| formula | symmetry | system | method | result | expt. |
|---|---|---|---|---|---|
| W3MoS7Se | P3m1 | - | r²SCAN+D3(BJ) | lattice parameter a 3.184 Å; unit cell dimension c 24.93 Å; ρ_calc 7.213 g/cm^3; mean nearest-neighbour (NN) spacing 2.415 Å | - |
| SnTe4W | P-6m2 | - | rev-vdW-DF2 | ρ_calc 7.912 g/cm^3; mean nearest-neighbour (NN) spacing 2.920 Å; lattice parameter a 3.624 Å; unit cell dimension c 15.00 Å; Te-site bond length averaged over the 3 nearest neighbours 2.920 Å | - |
| CoCu | P-6m2 | +0.8% uniaxial strain along [11-20] | PET-OMat-S (machine-learned potential) | energy difference ΔE with respect to the unstrained lattice 0.394 meV/atom; uniaxial stress σ (positive in tension) 1.410 GPa | - |
| O2PbSTi | Amm2 | - | SevenNet-l3i5 (machine-learned potential) | volume 16.2 A^3/atom | - |
| fluorite-type lutetium dihydride | Fm-3m | - | PET-OMAD-S (machine-learned potential) | frequency of the lowest Γ-point optical mode (negative values denote imaginary frequencies) 992.3 cm^-1 | - |
| AuLiO | C2/c | at 2.5 GPa | HSE06 | computed direct band gap 1.407 eV | - |
| B2Fe5Si | I4/mcm | +1.5% uniaxial strain along [001] | RPBE | total magnetic moment per atom 1.11 Bohr magnetons per atom | B2Fe5Si (I4/mcm): net moment 1.13 μB/atom (at 5 K, from the magnetisation in 5 T, on a polycrystal) |
| NiAs-type titanium monotelluride | - | - | PBE | lattice parameter a 3.672 Å; unit cell dimension c 7.276 Å; ρ_calc 6.858 g/cm^3; mean nearest-neighbour (NN) spacing 2.794 Å | a = 3.83, c = 6.39 Å (NiAs type (B8)) |
| Co2CuNi | Pmm2 | +2.25% shear strain between [100] and [001] | PBE | mean nearest-neighbour (NN) spacing 2.461 Å; smallest first-neighbour distance of nickel 2.467 Å; maximum distance from Ni to its first-shell neighbors 2.520 Å | - |
| FeCoPtNi | Pmm2 | -1.6% uniaxial strain along [010] | PBEsol | total magnetic moment per atom 1.36 Bohr magnetons per atom | unstrained Fe0.25Co0.25Ni0.25Pt0.25 (alloy, Fm-3m): saturation moment per atom 1.456 μB (50 K, isothermal magnetization curve) |
| h-BN | P63/mmc | -0.5% biaxial strain in the (0001) plane | HSE06@PBE | computed direct band gap 4.896 eV | BN (hexagonal (layered), P63/mmc): smallest direct gap 6.42 eV (film, 300 K, photocurrent excitation spectroscopy) |
| Cs3O8Ta | I-42m | on the lattice of Rb3TaO8 | r2SCAN | mean nearest-neighbour (NN) spacing 1.875 Å; average first-shell bond length around the Cs site 3.056 Å | - |
| MgTe6Zn5 | R3 | - | MACE-MPA-0 (machine-learned potential) | arithmetic mean of the Voigt and Reuss shear moduli 18.82 GPa; VRH Young's modulus 49.46 GPa; elastic constant C11 71.76 GPa; elastic constant C12 35.76 GPa; elastic constant C13 26.18 GPa; elastic constant C33 79.25 GPa | - |
| B2C2Cd3Sn3 | P-6m2 | - | PET-OMAD-S (machine-learned potential) | ΔE_f 0.93 eV/atom | - |
| CHfNTi | P4/mmm | -0.8% uniaxial strain along [001] | PBEsol | density of electronic states g(E) within roughly 0.2 eV on either side of the Fermi level 0.297 states/eV per atom; mean Fermi velocity ⟨v_F⟩ 6.586 10⁵ m/s; energy difference ΔE with respect to the unstrained lattice 1.313 meV/atom; uniaxial stress σ (positive in tension) -4.998 GPa | - |
| C (carbon) | - | two-dimensional structure, -1% biaxial strain in its plane | r2SCAN | WF 4.16 eV | - |